DFT results

K2HOBr(100) slab [P2_1/m], 12.6 Å film by WC → electron affinity χ 1.09 eV
CuAgCs2Br6(100) slab [I4/mmm], 11.1 Å film by r2SCAN meta-GGA → electron affinity χ 6.00 eV
BiAuO2, (001) film, about 12 Å thick (on the ordered crystal's own axes), with As for the outermost Bi by r2SCAN meta-GGA → electron affinity χ 4.32 eV
ThOHCl [R-3m], sheet, 2 layers by HISS → electron affinity χ 3.11 eV
YIrO4 [P21/c], (001) surface, 3.6 Å film by r2SCAN meta-GGA → electron affinity χ 4.37 eV
ordered PbS0.2Se0.4Te0.4(100) slab [Immm], 8.8 Å film by HSE06 hybrid DFT → electron affinity χ 3.58 eV
TlF(010) slab [Pmmn], 4.4 Å film by HSE06 hybrid DFT → electron affinity χ 2.01 eV
GaAlN2 [Cm], (010) surface, 6.3 Å film by DFT (PBEsol) → electron affinity χ 3.62 eV
ordered Li3As0.5Sb0.5(11-20) slab [P-6m2], 11.2 Å film by r2SCAN meta-GGA → electron affinity χ 3.19 eV
ordered MoSe1.6Te0.4, sheet by DFT-LDA → electron affinity χ 3.97 eV
MnTiO4(001) slab [P2/c], 9.7 Å film by HSE06 hybrid DFT (remark: not the ground state) → electron affinity χ 5.58 eV
LiAuH2 [R-3m], (11-20) surface, 14.1 Å film by HSE06 hybrid DFT (remark: doubtful: the k-points may have missed a band edge, or a crossing of bands) → electron affinity χ 3.72 eV
PtLaI, sheet by HSE06 hybrid DFT → electron affinity χ 3.82 eV
ordered WS1.5Se0.5 [Cm], sheet, 2 layers by rev-vdW-DF2 (remark: doubtful) → electron affinity χ 4.60 eV
ZrS2I2 [C2/m], sheet, 1 layer by DFT-LDA → electron affinity χ 4.69 eV
ordered Mg0.5Hg0.5S(010) slab [Cm], 7.6 Å film by HSE06 hybrid DFT → electron affinity χ 3.91 eV
BeTlCl3 [C2/m], (110) surface, 13.5 Å film by WC → electron affinity χ 2.62 eV
AlCuTe2 [Pm], sheet, 1 layer by HSE06+D3 (remark: doubtful) → electron affinity χ 3.27 eV
HfCu2S3(110) slab [C2/m], 3.6 Å film by DFT (PBEsol) → electron affinity χ 4.27 eV
ordered GeSe0.5Te0.5 [Pmc2_1], sheet, 2 layers by DFT-LDA (remark: doubtful) → electron affinity χ 3.90 eV
ordered MoS1.5Te0.5, W_Mo center (next to 4 S and 2 Te) in a sheet, 1 in 12 by r2SCAN meta-GGA (remark: doubtful) → electron affinity χ 4.72 eV
InSbO3 [R-3], sheet, 3 layers by MS0 → electron affinity χ 2.25 eV
V3SrO8(110) slab [C2/m], 14.0 Å film by r2SCAN meta-GGA → electron affinity χ 4.69 eV
MnLaSbO6(11-20) slab [P312], 7.7 Å film by TASK → electron affinity χ 4.86 eV
KCNS [Pbcm], (010) surface, 13.1 Å film by DFT-LDA → electron affinity χ 2.18 eV
Hf2PtSe3Te3 [Cm], sheet, 2 layers by rev-vdW-DF2 (remark: doubtful: the cells may differ in a second way, such as a distortion that only some of them made, so their differences needn't come from the stated change) → electron affinity χ 4.60 eV
Al2O3 [P21/c], (001) surface, 7.5 Å film by r2SCAN meta-GGA → electron affinity χ 3.75 eV [measured: Al2O3 (amorphous): electron affinity = 3 eV]
ScSe2, neutral V_Se center (4-fold site) in a sheet, 36-atom cell by HSE06 hybrid DFT → electron affinity χ 4.02 eV
Cd3Se2Te [Imm2], (010) surface, 13.2 Å film by HLE17 → electron affinity χ 5.10 eV
SnSe(110) slab [I4/m], 12.1 Å film by HSE06 hybrid DFT → electron affinity χ 3.74 eV [measured: SnSe (orthorhombic (GeS-type, Pnma)): electron affinity = 4.03 eV ((100) face, photoemission plus optical absorption)]
PdK2F3Br(010) slab [Amm2], 14.8 Å film by GAM → electron affinity χ 3.87 eV
HgSe [Pnma], sheet, 1 layer by r2SCAN+D3(BJ) (remark: doubtful: it relaxed to a cell whose proportions differ from the given one's by over 8%) → electron affinity χ 4.02 eV